HSE06 hybrid DFT predicts that PtSr₂I₂ in No. 164 has a calculated Eg^dir of 2.47 eV.
HSE06 hybrid DFT gives CrCu₂O₅ in No. 15 a calculated Eg^dir of 2.61 eV and a mass density of 4.62 g/cm³.
r2SCAN+rVV10 gives ZnYAsO in No. 166 a calculated Eg^dir of 1.15 eV. In experiments on ZnYAsO (P4/nmm), the band gap is 1.9 eV (optical).
r2SCAN meta-GGA predicts that InMgSiN₃ in No. 4 has a calculated Eg^dir of 2.51 eV.
r2SCAN+rVV10 predicts that WO₇N₂ in No. 44 has a calculated Eg^dir of 2.73 eV.
r2SCAN+rVV10 gives Na2Si2O5·10H2O in C2 (no spin) a calculated Eg^dir of 5.00 eV.
r2SCAN+U gives WNiCu₂O₅ in No. 12 a calculated Eg^dir of 1.11 eV.
HSE06 hybrid DFT predicts that cubic ZrCaF₆ has a calculated Eg^dir of 9.25 eV.
HSE06 hybrid DFT gives ZnHgBe₄P₄ in No. 115 a calculated Eg^dir of 2.04 eV.
HSE06 hybrid DFT predicts that MgBO₂F in No. 14 has a calculated Eg^dir of 9.08 eV.
HSE06 hybrid DFT gives NiAlO2 in C2/m a calculated Eg^dir of 1.89 eV, a mass density of 4.94 g/cm³ and a ΔE vs. competing phases of 110 meV atom⁻¹.
r2SCAN meta-GGA predicts that Zr₃AlN₅ in No. 12 has a calculated Eg^dir of 1.13 eV.